- Ag2GeO3 (Cmc2_1): DFT (PBEsol) density 6.662 g/cm³, mean distance to the nearest neighbour 1.923 Å, lattice constant a 9.658 Å, lattice constant b 6.727 Å, lattice constant c 5.162 Å, mean distance from the Ag site to its 5 nearest neighbours 2.476 Å
- rock-salt TiN (Fm-3m), +0.5% uniaxial strain along [110]: DFT (PBEsol) (remark: without LO-TO splitting) highest zone-center phonon frequency 538 cm⁻¹
- tungsten molybdenum telluride (WMoTe4) (Cm), under an applied pressure of 4 GPa: HSE06@PBE theoretical band gap 0.8 eV
- AlInMnNi (P4/mmm): DFT (LDA) net magnetic moment 0.5 μB per atom
- β-AgAlO2: DFT (PBEsol) (remark: doubtful) static dielectric constant 10
- α-Sr2VO4 (I4/mmm), +0.75% (110) biaxial strain: DFT (PBEsol) volume 13 Å³ per atom [experiment: unstrained Sr2VO4 (I4/mmm): volume = 13.22 Å³/atom (diffraction)]
- calcium nickel chloride (CaNiCl5) (C2/c): PET-OMat-S (machine-learned potential) bulk modulus 27 GPa
- delafossite PdCoO2: revPBE (remark: doubtful) density of states within about 0.2 eV of the Fermi level 0.176 states/eV per atom
- Cd3Hg2S4Se (R3m): revPBE+D3(BJ) elastic constant C33 82.98 GPa, elastic constant C44 10.31 GPa, Poisson's ratio (Hill average) 0.398, longitudinal speed of sound in a polycrystal 3.479 km/s, transverse speed of sound in a polycrystal 1.431 km/s, elastic Debye temperature 162.8 K
- BaSrTi2O6 (Cm): SevenNet-l3i5 (machine-learned potential) volume 13 Å³ per atom
- tungsten telluride (WTe2) (Pmn2_1), -3.6% (001) biaxial strain: r²SCAN+D3(BJ) density of states within about 0.4 eV of the Fermi level 0.206 states/eV per atom, energy relative to the unstrained cell 42.07 meV/atom, mean in-plane stress, positive in tension -7.597 GPa
- intermetallic Li2AgSn (Fm-3m): DFT (LDA) lattice constant a 6.307 Å, density 6.367 g/cm³, mean distance to the nearest neighbour 2.731 Å [experiment: a = 6.565 Å (diffraction)]
- silver chromium sulfide (AgCrS2) (P-3m1), keeping the NaCrS2 lattice: DFT (r2SCAN) largest spin moment on one atom 2.915 μB [experiment: AgCrS2 (R3m): ordered moment = 2.66 μB (for Cr, at 1.5 K, by neutron diffraction, on a powder)]
- luzonite-type InGa3As4, +2.4% (001) biaxial strain: DFT (PBEsol) (remark: doubtful) energy relative to the unstrained cell 7.815 meV/atom
- HfSi3O8 (Fmm2): DFT (r2SCAN) volume 20 Å³ per atom
- Ge3Si3N8 (Imm2), ε_[100] = +0.75%, uniaxial: DFT (PBE) lattice constant a 5.725 Å, lattice constant b 5.708 Å, lattice constant c 8.028 Å, density 5.244 g/cm³, mean distance to the nearest neighbour 1.873 Å, shortest distance from N to its first shell of neighbours 1.812 Å